DFT results

1T-NbS₂, +2.4% uniaxial strain along [1-100], other dimensions held; r²SCAN+D3(BJ); near-Fermi-level density of states (DOS, window half-width ≈ 0.2 eV): 0.633 states/eV per atom; mean magnitude of the group velocity on the Fermi surface: 4.385 10⁵ m/s; E(ε) − E(0): 5.073 meV/atom; tension-positive uniaxial stress: 3.678 GPa
Ca₂Al₂S₅ (calcium aluminum sulfide) in P3̄m1, on the lattice of Ca2Al2Se5; PET-MAD-S 1.6+D3(BJ) (machine-learned potential); C44: 5.33 GPa; ν (Hill average): 0.218
anti-ThCr2Si2-type BiDy₂O₂, at 2.5 GPa; r²SCAN+SOC; magnetic moment per atom: 1.9 Bohr magnetons per atom
Mo-Rh-Ni compound Mo₂RhNi in Pmmn, +1.5% biaxial strain in the (001) plane; r2SCAN; near-Fermi-level density of states (DOS, window half-width ≈ 0.2 eV): 0.661 states/eV per atom; E(ε) − E(0): 8.673 meV/atom; half-trace of the in-plane stress tensor (compression negative): 6.765 GPa
Eu-Zn-In compound EuZnIn in Imm2, -0.8% biaxial strain in the (001) plane; HSE06; magnetic moment per atom: 2.4 Bohr magnetons per atom; vs experimental value: unstrained EuZnIn (alloy, Imma): saturation moment per atom = 2.333 μB (in a saturating field, 5 K, magnetisation)
Hf₃GeO₈ in I4̄2m; HSE06; E_form: -3.1 eV/atom
Ca-Mg-Ga-Al compound CaMgGa₂Al in I4̄m2; PBEsol; bulk modulus B0: 57 GPa
Fe-Ga compound FeGa₂ in P4/mmm; PBEsol (remark: not the ground state; doubtful); volume per atom: 15 Å3/atom
Al₃AgNiPtZr₃ in P6̄2m; r2SCAN; E_form: -0.7 eV/atom
Cr-Sn compound Cr₇Sn in Pm3̄; LDA; E_form: 0.2 eV/atom
Ca₂LuPt₇P₃ (calcium lutetium platinum phosphide) in I4̄m2; MACE-MPA-0 (machine-learned potential); bulk modulus B0: 135 GPa
Mn-Fe-Pt compound Mn₃Fe₂Pt in P3m1; SCAN (remark: not the ground state); magnetic moment per atom: 2.9 Bohr magnetons per atom
WMo2CrC4 in Pmm2, Pmm2 order with 67% unlike pairs; PBEsol; near-Fermi-level density of states (DOS, window half-width ≈ 0.4 eV): 0.254 states/eV per atom; total energy minus that of the Pmm2 configuration in which 44% of pairs are unlike: 6.163 meV/atom
SrAu₂Se₂ (strontium gold selenide) in C2/c; PBEsol; directional harmonic mean hole mass ⟨1/mh*⟩⁻¹: 0.765 m_e; VRH shear modulus G: 10.78 GPa; VRH Young's modulus: 29.87 GPa; ν (Hill average): 0.385; longitudinal wave velocity of the polycrystalline aggregate: 2.588 km/s
monoclinic NbInO₄, +0.8% uniaxial strain along [100]; WC; calculated bandgap: 3.1 eV
RbAuF₆ (rubidium gold fluoride) in R3̄; MN15-L; calculated bandgap: 3.4 eV
Li₂NiBr₅ (lithium nickel bromide) in Cm; MACE-MPA-0 (machine-learned potential); volume per atom: 27 Å3/atom
C₂H₆O₆ in P2₁/c, at 6 GPa; HSE06+D3; volume strain εV: -15.33 %
Ti2V2C3N in R-3m; PET-MAD-S 1.6 (machine-learned potential); C44: 194.2 GPa; ν (Hill average): 0.224; longitudinal wave velocity of the polycrystalline aggregate: 9.220 km/s; transverse sound velocity vt of the polycrystalline aggregate: 5.502 km/s; Debye temperature (elastic): 858.8 K; vs experimental value: Ti2V2C3N (alloy, Fm-3m): Poisson's ratio = 0.2 (sound velocity)
Au₂ClF₃ in C2; rev-vdW-DF2 (remark: doubtful: it includes the strain energy of another functional's geometry); E_form: -0.7 eV/atom
ordered In₀.₅Ga₀.₅Cl₃ in C2; HSE06+D3; calculated bandgap: 5.2 eV
Cd₄SeSTe₂ in Aem2; PBEsol; lowest zone-center optical phonon frequency (negative if imaginary): 30.15 cm⁻¹
Zn5HgO6 in C2/m; PBEsol; volume per atom: 11 Å3/atom
Mg₂LaZnAs₃ (magnesium lanthanum zinc arsenide) in P6₃/mmc; PET-OMAD-S+D3(BJ) (machine-learned potential) (remark: without LO-TO splitting); highest optical phonon frequency at Γ: 345 cm⁻¹